ZrSrSb₂ (R-3m) | mBEEF | volume: 30.2 A^3/atom
TiFe6Ge4Si2 (P6/mmm), +3% uniaxial strain along [1-100] | DFT (r2SCAN) | net magnetization: 0.00 μB per atom
carbon diselenide (P4₂/mnm), input structure in space group P42/mnm | r2SCAN+rVV10 | ρ_calc: 3.151 g/cm^3 | average nearest-neighbor distance: 1.691 angstrom | a-axis length: 5.522 angstrom | length of lattice vector c: 5.875 angstrom | min. NN distance for C: 1.691 angstrom
La4Ti3O12 (R-3) | evGW@r2SCAN | calculated E_g: 5.64 eV; vs experimental value: band gap 3.95 eV (powder, diffuse reflectance onset)
NiTiSi₂ (Pmmm), with the lattice vectors of TiPtSi₂ | DFT-PBEsol (remark: without LO-TO splitting) | ω_max(Γ): 367 1/cm
ordered Cd₀.₂₅Zn₀.₇₅O (P-4m2), -0.75% biaxial strain parallel to (001) | hybrid DFT (HSE06) | ε_zz (z normal to the (001) plane): 1.126 %
BiTi₂Sc₂Sb (Cmmm) | MACE-MPA-0 (machine-learned potential) | volume: 21.5 A^3/atom
Li3PSe4 (Pmn21), -2.4% biaxial strain in the (010) plane, other dimensions held | rMS-RPBEl (remark: doubtful) | electron effective mass m*: 0.66 m0
Al₂CoIr₂FeSc₂ (P-4m2) | MACE-MPA-0 (machine-learned potential) | frequency of the lowest Γ-point optical mode (negative values denote imaginary frequencies): 100.8 1/cm
C7H5NO5 (P-1), -0.75% biaxial strain in the (001) plane | r2SCAN+D3(BJ) | directional harmonic mean hole mass ⟨1/m_h*⟩⁻¹: 2.700 m0
W2MnTe4Se2 (P3m1) | rVV10 (remark: not the ground state) | D(E) averaged from about 0.2 eV below to about 0.2 eV above E_F: 0.372 states/eV per atom | spin polarization near the Fermi level: -11.38 % | largest single-site spin moment (m_max): 3.025 μ_B
scandium sesquioxide (P6₃mc), under 12 GPa pressure | DFT (r2SCAN) | a-axis length: 6.984 angstrom | length of lattice vector c: 5.124 angstrom | ρ_calc: 4.231 g/cm^3 | average nearest-neighbor distance: 1.989 angstrom | mean distance between the Sc site and its first-shell neighbors: 2.202 angstrom; vs experimental value: Sc2O3 (Ia-3) at ambient pressure: density 3.864 g/cm³ (powder, given as specific gravity)
Ni₃Pt₇ (C2/m), in the ferromagnetic phase | BEEF-vdW (remark: doubtful: it includes the strain energy of another functional's geometry) | E_form: -0.05 eV/atom; vs experimental value: Pt0.7Ni0.3 (alloy, Fm-3m): formation enthalpy -7.238 kJ/mol, or -0.07502 eV/atom (298 K, solid solution, from solid Pt and Ni)
MgCoGe (P4/nmm) | DFT-PBEsol | volume: 15.0 A^3/atom
Ni₂PtFe₃ (P3m1) | DFT (LDA) | E_form: 0.13 eV/atom
CaTiIrAl (F-43m) | DFT (r2SCAN) | volume: 16.8 A^3/atom
PdNbTa (P4/nmm), -3% biaxial strain parallel to (001) | DFT (r2SCAN) | D(E) averaged from about 0.2 eV below to about 0.2 eV above E_F: 0.677 states/eV per atom | E_strained − E_unstrained: 28.62 meV atom⁻¹ | half-trace of the in-plane stress tensor (compression negative): -9.152 GPa
SnPtZr₆ (Pm-3) | DFT (r2SCAN) | calculated E_g: 0.00 eV
Cs2BaGe2Te4 (C2/m) | hybrid DFT (HSE06) | volume: 40.5 A^3/atom
TaZrHfTe₆ (P3m1) | HSE06+D3(BJ) | calculated E_g: 0.00 eV
CoRu₆ (R-3m), under 1.5 GPa pressure | DFT (r2SCAN) | D(E) averaged from about 0.2 eV below to about 0.2 eV above E_F: 1.103 states/eV per atom | spin polarization near the Fermi level: 21.30 % | largest single-site spin moment (m_max): 1.798 μ_B
CaCu2Sn2 (I4/mmm) | DFT-PBEsol | volume: 20.8 A^3/atom
Cu₃BrI₂ (Imm2) | DFT (r2SCAN) | electron effective mass m*: 0.19 m0
ordered Al₀.₂₅In₀.₇₅Br₃ (C2), +1.6% biaxial strain parallel to (100) | sX-LDA | calculated E_g: 3.40 eV
HgAs₂ (Pna2₁), with the lattice vectors of ZnAs₂ | LAK | electron effective mass m*: 0.13 m0
tetramanganese nitride (Pm-3m) | DFT-PBEsol (remark: doubtful) | volume: 10.0 A^3/atom; vs experimental value: volume 11.57 Å³/atom (diffraction)
Hf₃Ba₄S₁₀ (I4/mmm) | hybrid DFT (HSE06) | calculated smallest direct gap: 1.842 eV
Sr₃Sb₂P (P-62m) | DFT-PBEsol | calculated E_g: 0.00 eV
Al₅Ga₂P₇ (R3m), +2% axial strain in the [11-20] direction | DFT-PBEsol | volume: 20.6 A^3/atom
VBaO₂H (P4/mmm) | DFT-PBEsol | D(E) averaged from about 0.4 eV below to about 0.4 eV above E_F: 0.485 states/eV per atom | largest single-site spin moment (m_max): 1.013 μ_B
Ir₆WTi (P-6m2) | TPSS | D(E) averaged from about 0.2 eV below to about 0.2 eV above E_F: 0.391 states/eV per atom
Pt₆Rh₂CoSc₃ (C2/m) | DFT (r2SCAN) | minimum first-shell coordination distance d_min of Rh: 2.736 angstrom | longest Rh bond length in the first coordination shell: 2.852 angstrom